Computed values

Formula  Space group  System  Theory  Remark  Result  measured
trigonal ZnCd₅S₄Te₂  P3m1  P atom occupying a Te lattice site (P(Te)) (site 2 of 2), substituted fraction x = 1/8  M05  doubtful: the run may have ended in a false, metastable or unconverged electronic or spin state  calculated widest gap near the Fermi level 0.808 eV; net spin moment of the cell 0.000 μB; largest spin moment on one atom 0.000 μB  -
Hf2SiGe  P4/mmm  -  r²SCAN-L  -  volume 19.5 Å³/atom  -
tetragonal GaAgTe₂  I-42d  Be atom occupying a Ga lattice site (Be(Ga)), substituted fraction x = 1/8  DFT-HSE06  -  calculated widest gap near the Fermi level 1.273 eV; calculated gap between filled and empty levels 0.000 eV  undoped GaAgTe2 (I-42d): band gap = 1.32 eV
monoclinic Sc₄GeAs₂Se  P2/m  Ti atom occupying a Sc lattice site (Ti(Sc)) (next to 3 As, 1 Ge and 2 Se), x_Ti = 25%  TM  -  density of states within about 0.4 eV of the Fermi level 0.375 states/eV per atom  -
tetragonal NiMoTi₄  P4/mmm  -  EAM (force field)  -  lowest optical phonon at the zone centre (negative if imaginary) 117.6 cm⁻¹  -
hexagonal Zn₆HfSc₂  P6/mmm  neutral Zn vacancy (V(Zn)), periodic cell with 27 atoms  DFT-r2SCAN  -  density of states within about 0.4 eV of the Fermi level 0.643 states/eV per atom  -
tetragonal AuRbS₂  P4/mbm  -  rev-vdW-DF2  -  calculated band gap 1.18 eV  -
PdAu3Sn6  P21/c  (001) surface, 19.2 Å film  DFT-HSE06  doubtful: it includes the strain energy of another functional's geometry  surface energy 0.70 J/m2  -
HfNbN  P4/nmm  -  r²SCAN+SOC  -  volume 14.0 Å³/atom  -
orthorhombic NbKO₃  -  -  r²SCANh  -  calculated widest gap near the Fermi level 3.281 eV; calculated gap between filled and empty levels 3.281 eV  -
B2 RuHf  -  (110) surface plane, t_film = 4.5 Å  DFT-PBEsol  -  calculated band gap 0.00 eV  -
orthorhombic RhIrTi₂  Cmcm  -  PET-MAD-S 1.6 (machine-learned potential)  -  bulk modulus 167 GPa  -
Tl2HgBr4  C2/m  -  PET-MAD-S 1.6 (machine-learned potential)  -  formation energy -0.92 eV/atom  -
BaVO3Cl  Pnma  S substituting for O (2-fold site), 1 in 24  DFT-PBEsol  -  substitution energy 3.03 eV  -
NaTaN2  I-42d  Si substituting for N, 1 in 16  DD-RSH-CAM  -  calculated gap between filled and empty levels 1.699 eV; net spin moment of the cell 1 μB; largest spin moment on one atom 0.219 μB  -
tetragonal Mn₅Ta₄Ti  P4/mmm  -  DFT-PBEsol  -  elastic constant C33 457.3 GPa; elastic constant C44 71.50 GPa; Poisson's ratio (Hill average) 0.318; longitudinal speed of sound in a polycrystal 5.450 km/s; transverse speed of sound in a polycrystal 2.814 km/s; elastic Debye temperature 392.6 K  -
tetragonal ordered In₀.₂₅Al₀.₇₅P  P-4m2  Pb atom occupying an In lattice site (Pb(In)), substituted fraction x = 1/4  optB88-vdW  -  calculated widest gap near the Fermi level 0.849 eV; calculated gap between filled and empty levels 0.000 eV  -
monoclinic CdK₂Cl₄  C2/m  -  r²SCAN-L  doubtful  hole mass (harmonic mean over directions) 1.756 m_e  -
monoclinic Cu₂Ni₇La₃  C2/m  (100) surface plane, t_film = 8.2 Å  HISS  -  work function 3.28 eV  -
rhombohedral BiKSeTe  R3m  (11-20) surface plane, t_film = 4.4 Å  r²SCAN+D4  -  surface energy 0.28 J/m2  -
monoclinic W₈Nb₂Ta  C2/m  -  r²SCAN+rVV10  -  density of states within about 0.4 eV of the Fermi level 0.409 states/eV per atom  -
Ti2TaNbC3  R3m  neutral Nb interstitial, 28-atom cell, from the pure elements  DFT-r2SCAN  doubtful  formation energy 5.14 eV  -
rhombohedral CoTiSi₄  R-3m  (11-20) surface plane, t_film = 3.6 Å  DFT-HSE06  -  density of states within about 0.2 eV of the Fermi level 0.332 states/eV per atom  -
LaOsGe3  I4mm  Sn substituting for Ge (6-fold site), 16.7% Sn  v2-sregTM  -  density of states within about 0.4 eV of the Fermi level 0.381 states/eV per atom  -
orthorhombic RhAsS  Pca2₁  Ni atom occupying a Rh lattice site (Ni(Rh)), substituted fraction x = 1/8  DFT-r2SCAN  -  lattice constant a 5.799 Å; lattice constant b 5.810 Å; lattice constant c 5.791 Å; mean distance from the doped site to its 6 nearest neighbours 2.403 Å; change in volume per atom -0.441 %  -
monoclinic La₃NTeSe  P2₁/m  -  DFT (LDA)  doubtful: it includes the strain energy of another functional's geometry  formation energy -1.67 eV/atom  -
hexagonal VTaGe  P-62m  -  DFT-HSE06  -  density of states within about 0.4 eV of the Fermi level 0.174 states/eV per atom; spin polarisation near the Fermi level -17.32 %; largest spin moment on one atom 1.669 μB  -
orthorhombic SnRh₆Ti₃Ge₂  Immm  -  DFT-PBEsol  -  bulk modulus 218 GPa  -
tetragonal Al₂AgCo  I-4m2  Ni atom occupying a Co lattice site (Ni(Co)), substituted fraction x = 1/9  SOGGA  -  density of states within about 0.4 eV of the Fermi level 0.432 states/eV per atom  -
monoclinic ScBr₂I  C2/m  Zr atom occupying a Sc lattice site (Zr(Sc)), substituted fraction x = 1/8  HISS  -  calculated gap between filled and empty levels 2.040 eV; net spin moment of the cell 1 μB; largest spin moment on one atom 0.644 μB  -
triclinic CoSeBr  P-1  -  mBEEF  -  calculated widest gap near the Fermi level 1.338 eV; calculated gap between filled and empty levels 1.338 eV  -
monoclinic GaIn₆As₇  Cm  Sn atom occupying an In lattice site (Sn(In)) (site 6 of 6), substituted fraction x = 1/18  DFT-HSE06  doubtful  substitution energy 1.20 eV  -